PBEsol gives Ba₃As₂P (P6̄2m) (remark: doubtful: the gap is so narrow that the bands may be inverted) a directional harmonic mean hole mass ⟨1/m_h*⟩⁻¹ of 0.655 m_0.

HSEsol gives TiSnO₄ (P2₁2₁2₁) (on the lattice of TiVO4) a theoretical direct band gap of 4.654 eV.

PBEsol predicts that Ta₄W₃Ru (Fmmm) has a formation energy of -0.2 eV/atom.

PET-OMat-S (machine-learned potential) gives Nb₄AlGa (Cmmm) a minimum optical phonon frequency ω_min at the Γ point (imaginary modes negative) of 90.93 cm^-1.

PET-OMat-S (machine-learned potential) gives NaBaCoH₆ (F4̄3m) (remark: without LO-TO splitting) a highest optical phonon frequency at Γ of 1788 cm^-1.

PET-MAD-S 1.6 (machine-learned potential) predicts that In₂AlAs₃ (I4/mmm) has a single-crystal elastic constant C44 of 29.10 GPa, an isotropic Poisson ratio (VRH) of 0.272, a polycrystalline P-wave velocity of 4.393 km s⁻¹, a S-wave velocity of the polycrystalline material of 2.458 km s⁻¹ and a Debye temperature from elastic constants of 293.2 K.

In the lab, unstrained AgGaS2 (chalcopyrite, I-42d) shows a band gap of 2.76 eV. HISS gives silver gallium sulfide (P3m1) (+1.5% uniaxial strain along [11-20]) a theoretical VBM–CBM gap of 2.0 eV.

LDA predicts that antimony telluride (R3̄c) (+2% uniaxial strain along [1-100]) has a strain energy per atom of -1.498 meV per atom and a uniaxial normal stress (compression negative) of 0.166 GPa.

PBEsol gives SrMg₂Zn₂ (I4/mmm) a B_0 of 40 GPa.

SevenNet-0 (machine-learned potential) gives NbIr₂Co (P4/mmm) a minimum optical phonon frequency ω_min at the Γ point (imaginary modes negative) of 86.99 cm^-1.

MACE-MPA-0 (machine-learned potential) gives SrCa₂Te₃ (C2/m) (C2/m order) a volume per atom of 35 Å^3/atom.

PBEsol predicts that UNi₂B₂C (I4/mmm) has a volume per atom of 10 Å^3/atom.

r2SCAN predicts that CaLaGaPb (Amm2) has a formation energy of -0.7 eV/atom.

MS-B86bl gives tetrataenite (NiFe) (remark: doubtful: it includes the strain energy of another functional's geometry) a formation energy of -0.1 eV/atom.

PBEsol predicts that CaSb₂RuO₆ (R3) (-4.5% uniaxial strain along [0001], other dimensions held) has a net magnetic moment μ of 0.2 μB per atom.

evGW0@r2SCAN predicts that ZnH₁₂TeO₉ (R3) has a theoretical VBM–CBM gap of 6.9 eV.

AM05 gives MnRh₂In (P4/mmm) (+2% biaxial strain in the (001) plane, other dimensions held) an electronic DOS in a window of about ±0.2 eV centered on the Fermi energy of 0.732 states/eV per atom, a mean magnitude of the group velocity on the Fermi surface of 2.463 10⁵ m/s, a spin polarization around the Fermi energy of 63.27 % and a max. atomic spin moment m_s of 3.729 μB.

BEEF-vdW gives Cu₆Ge (R3̄m) an electronic DOS in a window of about ±0.2 eV centered on the Fermi energy of 0.292 states/eV per atom.

LDA gives ScTlTe3 (Cmc21) an electronic DOS in a window of about ±0.2 eV centered on the Fermi energy of 0.138 states/eV per atom.

r2SCAN predicts that silicon (C2/m) (+2.4% biaxial strain in the (010) plane) has a minimum optical phonon frequency ω_min at the Γ point (imaginary modes negative) of 107.0 cm^-1.

HSE06 gives NiPtO₄ (P3̄m1) (-3% uniaxial strain along [0001]) an electron effective mass of 1.09 m_0.

r2SCAN+D3(BJ) gives In2Ga4Te5Se (Cm) (+1.5% biaxial strain in the (010) plane) a strain energy per atom of 1.814 meV per atom and a mean biaxial stress (tension positive) of 0.681 GPa.

In the lab, C22H17N (C2) at ambient pressure shows a volume of 9.67 Å³/atom (133 K, diffraction). r2SCAN+D3(BJ)-ATM gives C₂₂H₁₇N (C2) (at 2 GPa) a volume per atom of 8 Å^3/atom.

PBEsol predicts that Sr₂SiCN₄ (C2/m) has a volume per atom of 18 Å^3/atom.

vdW-DF-cx gives Ag₂InSeS₂ (Cc) (remark: doubtful: it includes the strain energy of another functional's geometry) a formation energy of -0.2 eV/atom.

PET-OMAD-S (machine-learned potential) predicts that Si₃C₄ (C2/m) has a volume per atom of 10 Å^3/atom.

r2SCAN predicts that Cd₃S₂Te (P6₃mc) has a theoretical VBM–CBM gap of 0.4 eV.

r2SCAN predicts that Ti₃Ag₃Pd₂ (R3̄m) has a theoretical VBM–CBM gap of 0.0 eV.

r2SCAN gives NiMoCl6 (R-3) a single-crystal elastic constant C44 of 33.29 GPa, a max. atomic spin moment m_s of 1.523 μB, an isotropic Poisson ratio (VRH) of 0.203, a polycrystalline P-wave velocity of 4.605 km s⁻¹, a S-wave velocity of the polycrystalline material of 2.812 km s⁻¹ and a Debye temperature from elastic constants of 333.6 K.

HSE12 gives ScV₂B₆ (P6/mmm) a theoretical VBM–CBM gap of 0.0 eV.

PBEsol gives In2SSe2 (Cc) a ⟨d_NN⟩ (In site, 4-fold coordination) of 2.577 Å.

PBEsol predicts that RuCo₆Ag₃ (P3m1) (+3.6% uniaxial strain along [1-100]) has an a of 2.693 Å, a cell length c of 21.02 Å, a density of 10.04 g/cm3, an average nearest-neighbor distance of 2.467 Å, a shortest bond length from Co to its first coordination sphere of 2.364 Å and a distance from cobalt to the furthest atom in its first coordination sphere of 2.742 Å.